Sr2CrRuO6 [Fm-3m] | r2SCAN+rVV10 | ρ_calc 6.07 g/cm3 | energy relative to the most stable decomposition products -59 meV/atom | cohesive energy per atom 5.63 eV per atom
GaZnTlO4 [R3m] | DFT-r2SCAN | volume per atom 12.3 A^3/atom
BeAlO4B [P21] | DFT-HSE06 | calculated minimum vertical gap between the valence and conduction bands 6.41 eV | ρ_calc 2.77 g/cm3
KNaPd2S4 [C2/m] | r2SCAN+rVV10 | ΔEf -0.76 eV per atom
CuH2F4 [P21/c] | r2SCAN+rVV10 | volume per atom 9.1 A^3/atom
Al4Os3Ru2Ti [R-3m] | DFT-r2SCAN | bulk modulus K 243 GPa
V2Si2O7 [C2/m] | DFT-r2SCAN | maximum local magnetic moment 1.54 Bohr magnetons | magnetization 0.00 T | lowest energy among non-FM spin configurations, referenced to FM -3 meV per magnetic atom
SbOCl7 [Cm] | r2SCAN+D4 | net spin moment 0.00 μB per atom
CuLu2TlS4 [Cmcm] | r2SCAN+rVV10 | ρ_calc 7.18 g/cm3 | energy relative to the most stable decomposition products -4 meV/atom | cohesive energy per atom 5.13 eV per atom
IrNpSi [Pnma] | DFT-PBE | ΔEf -0.61 eV per atom
ordered K2.5Na0.5P [P-6m2] | r2SCAN+rVV10 | volume per atom 32.1 A^3/atom
NiCaSi3 [I4mm] | DFT-r2SCAN | net spin moment 0.00 μB per atom
o-phosphorus(V) oxide | DD-r2SCANH | excess of the smallest direct bandgap over the fundamental bandgap at the DD-r2SCANH level 0.00 eV
LiBaVO4 [P63] | DD-r2SCANH with spin-orbit coupling | calculated band gap Eg 7.18 eV
ZnHf5Te2 [I4/mcm] | r2SCAN+rVV10 | volume per atom 20.2 A^3/atom
FeTiO3 (ferrous titanate) [P-1] | r2SCAN+U+rVV10 | volume per atom 10.5 A^3/atom [expt.: FeTiO3 (R-3): volume = 10.53 Å³/atom (diffraction)]